First-principles data

Calculations on CsCl-type iron monosilicide ((001) in-plane biaxial strain of +1%) with HSE yield a calculated band gap of 0.00 eV. Experiment gives unstrained FeSi (ε, B20, P213) a band gap of 0.06 eV. Calculations on PtCuSbS2 (Cmc21) with TASK yield a calculated band gap of 0.00 eV. Calculations on Al2BAs3 (Imm2) (-0.5% biaxial strain in the (100) plane) with r²SCAN yield a calculated band gap of 1.07 eV. With GGA-PBEsol, we obtain for AsBaBeH (P3m1, #156) a calculated band gap of 1.39 eV. Calculations on rhombohedral potassium metaniobate (uniaxial [11-20] strain of +3%) with BLYP yield a calculated band gap of 2.25 eV. Calculations on AsIn4PSb2 (Cm, #8) (under +3.6% shear between [010] and [100]) with HSE yield a calculated band gap of 0.28 eV. With HSE, we obtain for Ag2CsKO4 (C2, #5) a calculated band gap of 2.86 eV. Calculations on cobalt disilicide (P4/mmm, #123) with HSE yield a calculated band gap of 0.00 eV. With r²SCAN, we obtain for C5Si3Zr2 (Imm2, #44) a calculated band gap of 0.00 eV. Calculations on MgP2Sn (I-42d, #122) with r²SCAN yield a calculated band gap of 1.77 eV. Calculations on HgMg2S4Zn (P-4m2, #115) with r²SCAN yield a calculated band gap of 2.07 eV. Calculations on LuO4Sb (P21/c, #14) with HSE yield a calculated band gap of 3.91 eV. With CAM-B3LYP+SOC, we obtain for Al3Bi2GaSb2 (Fmm2, #42) (uniaxial [010] strain of -3%) a calculated band gap of 2.41 eV. Calculations on HgMg3S4 (P-43m, #215) (P = 3 GPa) with HSE yield a calculated band gap of 3.15 eV. Calculations on AgAuCaLa (F-43m, #216) (in the unit cell of SrCaAuAg) with HSE yield a calculated band gap of 0.00 eV. With HSE, we obtain for magnesium monosulfide (P42/mnm, #136) a calculated band gap of 4.49 eV. Calculations on chalcopyrite magnesium silicon nitride (P = 10 GPa) with LDA yield a calculated band gap of 3.46 eV. When MgSiN2 (wurtzite-type superstructure, orthorhombic, Pna21) at ambient pressure is measured, the band gap is 5.6 eV (powder, X-ray absorption and emission spectroscopy). With HISS, we obtain for Heusler Fe2SnTi (Fm-3m, #225) (under +3.6% shear between [001] and [110]) a calculated band gap of 1.94 eV. With HISS+SOC, we obtain for I4InK2Na (P2/m, #10) (uniaxial [010] strain of +0.75%) a calculated band gap of 3.55 eV. Calculations on Mo10AlSn (C2/m) with HSE yield a calculated band gap of 0.00 eV. With GGA-PBEsol, we obtain for 2H-copper(I) aluminate (under biaxial strain of +2% in the (11-20) plane, other dimensions fixed) a calculated band gap of 1.64 eV. Calculations on CuNa2O2Rb (I4/mmm, #139) with r²SCAN yield a calculated band gap of 2.12 eV. With mBJ, we obtain for K6B2Sb3As (P1) a calculated band gap of 1.86 eV. With revPBE0, we obtain for B2Ga3Sb5 (Imm2, #44) a calculated band gap of 1.28 eV.